First-principles data

## hR24-WB3 (R-3m)
r²SCAN results
crystal density: 9.82 g/cc
formation energy ΔE_cp relative to the most competing phases: -23 meV/atom
cohesive energy of the solid: 6.95 eV/atom
DOS at the Fermi level: 0.09 per eV per atom

## La2Co2Ga (C2/c)
r²SCAN results
formation energy from the elements: -0.19 eV/atom

## PbSbO3Cl (R-3)
a calculation of effective masses (r2SCAN on HSE06+D3's structure, without spin-orbit coupling) results
average hole effective mass: 4.39 mₑ
DOS effective mass of electrons m_de: 0.50 mₑ
lightest principal electron mass: 0.49 mₑ
maximum directional electron effective mass: 0.52 mₑ
interband spacing to the next-higher band at the electron band edge: 1.35 eV
density of states effective mass of holes m_dh: 4.06 mₑ

## CrB-type PtTh
r2SCAN+rVV10 results
net spin moment: 0.00 μB/atom

## BaSi (Cmcm)
GGA-PBE results
formation energy from the elements: -0.45 eV/atom
expt.: formation enthalpy = -0.5193 eV/atom (powder, Knudsen effusion vapour pressures)

## AlV2B5 (R-3m)
r²SCAN results
volume: 8.5 A^3/atom

## Tl2SrXeSe2 (R-3m)
rev-vdW-DF2 results
net spin moment: 0.00 μB/atom

## ZnTe with 10^20.6 lithium dopant atoms per cubic centimetre, synthesized at 1000 °C with the anion share set to 1
HSE (33% exact exchange) defect energies in mass action results
log₁₀ of the valence-band hole concentration in cm⁻³: 19.75